Computed values

Hf on Al's site next to O on N's site in wurtzite AlN (P63mc) (in its lowest form at each charge) was studied in DD-r2SCAN (remark: not checked against measurements), where its relaxation volume (charge +1, Fermi level at the valence band top) equals 8.3 Å³, its relaxation volume (charge +1, Fermi level at the conduction band bottom) equals 15.3 Å³, its slope of the formation energy with tensile biaxial strain in the (001) plane (charge +1, Fermi level at the valence band top) equals -105 meV/%, its slope of the formation energy with tensile strain under uniaxial stress along [100] (charge +1, Fermi level at the valence band top, minimum over orientations) equals -51 meV/% and its slope of the formation energy with tensile strain under uniaxial stress along [100] (charge +1, Fermi level at the valence band top, maximum over orientations) equals -21 meV/%.

Within RPA@PBEsol//r2SCAN+rVV10, ZrCl4 on clean Ru(0001) (molecularly adsorbed at 0.99 per nm²) (remark: not checked against measurements) is found to have an adsorption energy (negative if bound) of -2.69 eV.

barium monosilicide (Cmcm) (geometry optimized at the r²SCAN level, axis convention c < a < b) was studied in LAK, where its ballistic conductance per area (across the (111) plane) equals 0.0914 ×10¹⁵ S/m².

Within rev-vdW-DF2, a single N-for-Al substitution 4.2 Å under the mixed Al–Ni termination of NiAl(110) (off-site relaxation of N) is found to have a height of N above the clean surface's top atoms of -3.07 Å, a displacement of N from the lattice site of 2.12 Å, a distance from N to the nearest Ni of 1.84 Å, a distance from N to the nearest Al of 1.92 Å, a Bader charge of N of -1.91 e and a largest displacement of a host atom of 0.51 Å.

Within r2SCAN-D4//PBE0-D3(BJ), the gas-phase reaction W(NtBu)2(OMe)2 → W(NtBu)2(OMe) + OMe (remark: not checked against measurements) is found to have a bond dissociation enthalpy at 298 K of 407.2 kJ/mol.

the gas-phase reaction Pb(OMe)2 → PbH(OMe) + HCHO was studied in ωB97M(2)//ωB97M-V (remark: not checked against measurements; the saddle lies below the separated products), where its activation enthalpy at 298 K (one step) equals 130.6 kJ/mol.

Within r2SCAN-D4//PBE0-D3(BJ), the gas-phase reaction [AlMe2(NH2)]2 → 2 AlMe2(NH2) (remark: not checked against measurements) is found to have a dissociation enthalpy at 298 K of 238.0 kJ/mol.

Within LAK on r2SCAN geometries, a Ga atom (bonded to 4 O; 3.17 Å from the defect) at an O vacancy holding one H (charge +1; as H on metal; the missing O was bonded to 2 In and 1 Zn; nearest metals In at 2.0 Å, In at 2.1 Å, Zn at 2.2 Å, Zn at 3.1 Å and Ga at 3.2 Å) in amorphous InGaZnO4 with a low mass density of 5.24 g cm⁻³ (remark: such values missed their lab check; a learned potential made the glass) is found to have a quadrupole coupling C_Q of ⁷¹Ga of 22.3 MHz.

B_Si accompanied by added H near the interface of an a-SiO2 layer on a-InGaZnO4 (model #2) (a-SiO2 side of interface 1, d = 3.0 Å) was studied in r²SCAN (remark: one site in one model; not checked against measurements), where its binding energy (positive if bound) relative to interstitial H 5.0 Å into the amorphous SiO2 (Fermi level at the VBM of amorphous InGaZnO4) equals 1.76 eV.

anatase TiO2 (101) (bulk I41/amd, free-standing slab, 2 cation layers) (bare surfaces) was studied in r2SCAN on r2SCAN+rVV10 geometries (remark: not checked against measurements), where its surface energy (mean of both faces) equals 0.60 J/m2 and its magnitude of the difference between its faces' vacuum levels equals 0.00 eV.

the reaction acac* + NH3* → Hacac* + NH2* on Ir(111) (Hacac: acetylacetone (enol), acac: acetylacetonate) was studied in RPBE//rev-vdW-DF2 (remark: not checked against measurements), where its reaction energy (each species adsorbed separately) equals 0.58 eV.

A Ga atom (bonded to 4 O at 1.84 to 1.86 Å) in amorphous Ga2O3 (defect-free, quenched sample 4) was studied in r²SCAN (remark: such values missed their lab check; a learned potential made the glass), where its quadrupole coupling C_Q of ⁷¹Ga equals 13.2 MHz and its field-gradient asymmetry η equals 0.62.

the gas-phase dissociation MoCp2Br⁺ → MoCpBr⁺ + Cp was studied in ωB97M-V//ωB97X-D3(BJ) (remark: not checked against measurements; a ground state's spin is unsure), where its dissociation energy at 0 K equals 3.98 eV.

The reaction PH3(g) → PH2* + H* (dissociative adsorption; PH2 goes to the Ga atom and H to the As atom) at a threefold atom at the trench's edge and the dimer atom that it bears (bare Ga and bare As) on clean GaAs(001)(2×4)-β2 (A = 2.55 nm² per surface cell) was studied in rev-vdW-DF2//r2SCAN+rVV10 (remark: not checked against measurements), where its adsorption energy before reaction (negative if bound) equals -0.66 eV and its reaction energy (from the separated reactants to the product) equals -0.56 eV.

A substitutional Cu impurity in diamond cubic silicon (charge -2, spin 1/2, about Cs symmetry, nucleus: Si with 4 Si at 2.36 to 2.37 Å, 2.37 Å from the atom with the most spin, mean of 2 alike) was studied in DD-PBE0 on HSE06 geometries (remark: the isotropic part lacks core polarization), where its isotropic ²⁹Si hyperfine coupling a equals -12.3 MHz and its axial ²⁹Si hyperfine coupling b (A∥ = a + 2b) equals -2.49 MHz.

monoclinic (P21/c) ZrO2 with Ga on 6.25% of the cation sites and compensating vacancies on 1.56% of the O sites (stress-free, one quasi-random Zr30Ga2O63 cell) was studied in LDA, where its mean static permittivity (at fixed strain) equals 19.3, its lowest principal static permittivity (at fixed strain) equals 16.2, its middle principal static permittivity (at fixed strain) equals 20.1 and its highest principal static permittivity (at fixed strain) equals 21.7.

the gas-phase dissociation ZrMe⁺ → Zr + CH3⁺ was studied in ωB97M-V//ωB97X-D3(BJ) (remark: not checked against measurements; an atom's spin-orbit lowering may be too small), where its dissociation energy at 0 K equals 6.14 eV.

c-Ge (Fd-3m) at a substitutional Sb doping level of 6.8×10²⁰ cm⁻³ (atomic fraction 1.56%) (periodic array of neutral dopants, at the undoped r2SCAN lattice, conduction band edge taken at L) was studied in r²SCAN (remark: the same calculation in HSE06 missed its lab check), where its change from spin-orbit coupling in the optical effective mass (undoped host with as many electrons in rigid bands) equals 0.0 %.

A Zn atom (bonded to 4 O; 2.81 Å from the defect) at interstitial H (charge +1; as a hydroxyl; nearest metals Ga at 2.4 Å, Ga at 2.5 Å, Zn at 2.8 Å, Zn at 2.9 Å and Zn at 3.3 Å) in amorphous Ga-Zn-O with Ga:Zn = 2:1 was studied in LAK on r2SCAN geometries (remark: such values missed their lab check; a learned potential made the glass; includes a lasting rearrangement of the glass), where its quadrupole coupling C_Q of ⁶⁷Zn equals -39.3 MHz.

the gas-phase dissociative ionization e⁻ + SnCl(OEt) → Sn(OEt) + Cl⁺ + 2 e⁻ was studied in ωB97M-V//ωB97X-D3(BJ) (remark: not checked against measurements), where its thermochemical threshold energy at 0 K equals 17.18 eV.

N on O's site in amorphous In-Zn oxide (In:Zn = 5:1) (at an O site originally bonded to In at 2.06 Å, In at 2.13 Å, In at 2.24 Å) was studied in HSE06 (relaxed in HSE06) (remark: a learned potential made the glass; not checked against measurements, and a related check on crystals missed; one site in one model), where its reaction energy of filling the O vacancy (negative if favourable) (from ½N2, charge 0 when empty and -1 when filled, Fermi level at the conduction band minimum) equals 1.42 eV.

Within PBE0-D3(BJ)/SMD//B3LYP-D4, the aqueous cleavage of the Hf-O bond of Hf(OH)3-OY(OH)2(H2O) (a cluster model of doped or mixed HfO2) by HF (3 extra explicit H2O, [etchant] = 1 M, incoming ligand coordinates to the metal first) (remark: this method missed its lab check; the metal has fewer neighbors than in many solids, so may react far more easily than its film; the metal may hold too few waters; ωB97M-V's barriers on metals are below measured ones; forms with a further bridge, which can be much lower, were left out) is found to have a Gibbs energy barrier at 25 °C (largest rise from the reactants or any minimum reached first) of 54.4 kJ/mol and a log10 of the Eyring rate per bond in s⁻¹ (25 °C, 1 mol/L of etchant) of 3.3.

a two-atom system of uncharged Ni and Pd in free space (lowest state found, E(AB) − E(A) − E(B)) was studied in scalar-relativistic MP2 (remark: not checked against measurements), where its interaction energy (1.3 Å apart) equals 28.10 eV, its interaction energy (1.4 Å apart) equals 16.81 eV, its interaction energy (1.5 Å apart) equals 10.09 eV, its interaction energy (1.6 Å apart) equals 6.734 eV, its interaction energy (1.8 Å apart) equals 2.004 eV and its interaction energy (2 Å apart) equals -0.582 eV.

CoSn-type RhPb was studied in GGA-PBEsol (remark: the lattice has imaginary phonons at 295 K in one or more functionals), where its lattice constant a equals 5.6628 Å and its lattice constant c equals 4.4428 Å. Measurements on it find a = 5.678, c = 4.428 Å (diffraction).